At the r2SCAN+U level, CuPd3O4 in Pnnm shows a lowest energy among non-FM spin configurations, referenced to FM of -9 meV per magnetic atom. At the r2SCAN+rVV10 level, ZnAs (zinc monoarsenide) in Pbca, #61 (temperature: 300) shows a r2SCAN Boltzmann-transport lattice thermal conductivity κ$_{l}$ along the best-conducting direction at 300 K of 3.94 W m⁻¹ K⁻¹, a direction-averaged phonon thermal conductivity of the isotopically pure crystal at 300 K from the Boltzmann transport equation with r2SCAN of 3.65 W m⁻¹ K⁻¹, a τ$_{4ph}$⁻¹/τ$_{tot}$⁻¹ for heat-carrying modes (r2SCAN-BTE, T = 300 K) of 8.0 %, a phonon MFP at 50% of cumulative κ$_{L}$ at 300 K from the Boltzmann transport equation with r2SCAN of 102.5 nm, a phononic thermal conductivity κ$_{ph}$ parallel to the crystallographic a axis at 300 K from the BTE at the r2SCAN level of 3.19 W m⁻¹ K⁻¹ and a b-axis lattice thermal conductivity at 300 K from the Boltzmann transport equation with r2SCAN of 3.76 W m⁻¹ K⁻¹. As measured, ZnAs (Pbca) has a thermal conductivity of 2 W/(m K) (295 K, total conductivity measured at 2-400 K). According to r2SCAN+rVV10, Y$_{4}$CoSc$_{3}$W$_{4}$O$_{24}$ in Cc, #9 has a G of 88 GPa and a Young's modulus E of 227 GPa. At the Boltzmann equation in PET-MAD, on a structure that the potential relaxed and DFT didn't level, GaSbO$_{4}$ (gallium antimonate) in Cmmm, #65 (temperature: 300) shows a coherence fraction κ$_{C}$/κ$_{L}$ at 300 K (MLIP, BTE) of 0.76 %, a proportion of heat-carrying phonon scattering due to 4-phonon interactions at 300 K (Peierls-Boltzmann equation, machine-learning force field) of 4.8 %, a phonon mean-free-path at a normalised accumulated thermal conductivity of 0.5 at 300 K (Peierls–Boltzmann equation, ML interatomic potential) of 57.2 nm, a phonon thermal conductivity along a at 300 K from the BTE with MLIP force constants of 33.65 W m⁻¹ K⁻¹, a κ$_{L}$ along b at 300 K (BTE, MLIP) of 17.68 W m⁻¹ K⁻¹ and a κ$_{ph}$ ∥ c (300 K, BTE, ML potential) of 40.17 W m⁻¹ K⁻¹. At the r2SCAN+rVV10 level, Li$_{2}$SiS$_{3}$ in Cmc2$_{1}$, #36 shows a G of 19 GPa and a Young's modulus E of 49 GPa. At the PBEsol level, YTh$_{2}$H$_{6}$ in Immm, #71 shows a formation energy of -0.62 eV/atom. According to HSE06, LiNbO3-type zinc metastannate in R3c, #161 has a theoretical E$_{g}$ of 3.15 eV. As measured, ZnSnO3 (R3c) has a band gap of 3.4 eV. At the r2SCAN level, the (100) surface plane of Y$_{3}$Ni$_{3}$InSb$_{2}$ in Imm2, #44 (spin polarisation off) shows a surface energy of 1.22 J/m2. At the r2SCAN level, Ca2LaNdO4 in Imma shows a crystal density of 5.86 g/cm^3, an energy relative to competing phases of 95 meV atom⁻¹ and a density of states at the Fermi level of 0.27 per eV per atom. According to r2SCAN, La2ZnO2 in I4/mmm has an average volume per atom of 21.9 Å^3/atom. According to HSE06+D3, Ga$_{2}$As$_{2}$HBr in P3m1, #156 has a theoretical minimum vertical gap between the valence and conduction bands of 1.97 eV, a bandgap calculated with spin–orbit coupling (SOC) of 1.84 eV, a crystal density of 4.72 g/cm^3 and an energy relative to competing phases of 36 meV atom⁻¹. At the Boltzmann transport with scattering in proportion to the density of states (r2SCAN's bands fitted to HSE06's, with spin-orbit coupling) level, Pb$_{4}$MgSe$_{5}$ in C2/m, #12 (temperature: 600, bands: hse06, doping: 19) shows a S (n$_{e}$ = 10¹⁹ cm⁻³, T = 600 K, τ⁻¹ ∝ DOS) of -219 μV/K and a p-type Seebeck coefficient S (10¹⁹ cm⁻³, 600 K, DOS-proportional scattering) of 202 μV/K. According to r2SCAN+rVV10, the (110) surface plane of TeSeO$_{4}$ in P4$_{2}$/m, #84 has a surface energy of 0.56 J/m2. At the GW (G0W0 from r2SCAN) level, ringwoodite (magnesium orthosilicate) shows a theoretical E$_{g}$ of 8.65 eV. In the lab, Mg2SiO4 (Pnma) shows an optical gap of 8.4 eV (optical absorption and reflectivity). According to a search for other structures (r2SCAN, from learned potentials' guesses), CoRuB2 in Pmn21 has a ΔE from this crystal to the lowest-energy alternative found by structure search of -56 meV atom⁻¹. At the r2SCAN level, Sc3Se2S2 in C2/m shows a formation energy of -2.10 eV/atom.